Simulation summary

Task: estimate the Stillinger-Weber (force field) result for Hg3ZnSe2S2 in Pm.
Answer: arithmetic mean of the Voigt and Reuss shear moduli 23.53 GPa, VRH Young's modulus 62.87 GPa, maximum zone-centre phonon frequency ω_max of the modelled cell 395.3 cm^-1, Poisson's ratio (Hill) 0.336, polycrystalline longitudinal sound velocity 3.607 km/s and speed of sound (shear waves, polycrystal) 1.793 km/s

Task: estimate the PBE result for an antimony-for-silicon substitution (SbSi) (site 5 of 8) in trigonal SnGe3Si8 in P3m1 (site fraction 1/24) (remark: doubtful: it includes the strain energy of another functional's geometry).
Answer: substitution energy 0.8 eV

Task: estimate the LDA result for the (110) surface of zinc-blende GaP in F-43m (5.8 Å film).
Answer: γ_surf 1.1 J m⁻²
In experiments on it, the surface energy is 1.9 J/m² (zinc-blende, (110) face).

Task: estimate the PBEsol result for a (010)-oriented surface of orthorhombic Hf2Zr3C2N3 in Immm (4.6 Å thick film).
Answer: workfunction 2.6 eV

Q: What does rev-vdW-DF2 give for orthorhombic GeS in Pnma?
A: The calculated smallest valence-to-conduction band gap at the same k-point is 1.185 eV.
In the lab, it shows a smallest direct gap of 1.6 eV (single crystal, room-temperature absorption).

Task: estimate the AM05 result for a sulfur-for-carbon substitution (SC) in rhombohedral Si3C in R-3m (site fraction 1/8).
Answer: average DOS within approximately ±0.4 eV of the Fermi level 0.122 states/eV per atom

Q: What does r2SCAN give for the (010) surface of HfZrN2 in C2/m (6.4 Å film)?
A: The workfunction is 3.9 eV.

Task: estimate the PBEsol result for substitutional fluorine (FC) in a sheet of C (site fraction 1/32).
Answer: workfunction 4.9 eV

Task: estimate the HSE06 result for the neutral cesium self-interstitial (Cs_i) in cubic Cs2GeCl6 in Fm-3m (cell size N_atoms = 36).
Answer: total spin magnetic moment of the cell 1 μ_B and largest local spin magnetic moment μ_spin 0.266 μ_B

Q: What does PBE give for the (001) surface of FeAsS in P21/c (7.9 Å film) (remark: doubtful: it includes the strain energy of another functional's geometry)?
A: The γ_surf is 1.3 J m⁻².

Q: What does vdW-DF2 give for a (001)-oriented surface of B1 ScN (11.2 Å thick film) (remark: doubtful: the gap is so narrow that the bands may be crossed or inverted)?
A: The calculated smallest valence-to-conduction band gap at the same k-point is 0.080 eV.
Measurements on bulk ScN (rock-salt, Fm-3m) find a smallest direct gap of 2.1 eV.

Task: estimate the PBE+D3(BJ) result for monoclinic ZrSnS4 in P2/m.
Answer: volume per atom 22 Å^3/atom

Q: What does PBEsol give for TiGe2O6 in C2/c?
A: The a is 10.05 Å, the b-axis lattice constant is 8.901 Å, the c-axis length is 5.568 Å, the volumetric mass density is 4.095 g/cm³, the ⟨dNN⟩ is 1.775 Å and the angle between the a and c axes of the conventional cell is 109.7 °.

Q: What does PBE give for a (11-20)-oriented surface of rhombohedral BP in R-3m (6.4 Å thick film)?
A: The γ_surf is 1.9 J m⁻².

Task: estimate the PBE result for the neutral chlorine self-interstitial (Cl_i) in cubic TlCl in Fm-3m (chlorine-rich, 32 atoms/cell).
Answer: E_form 0.8 eV

Task: estimate the LDA result for a free-standing 2D crystal of BN.
Answer: conduction band minimum below the vacuum level 1.5 eV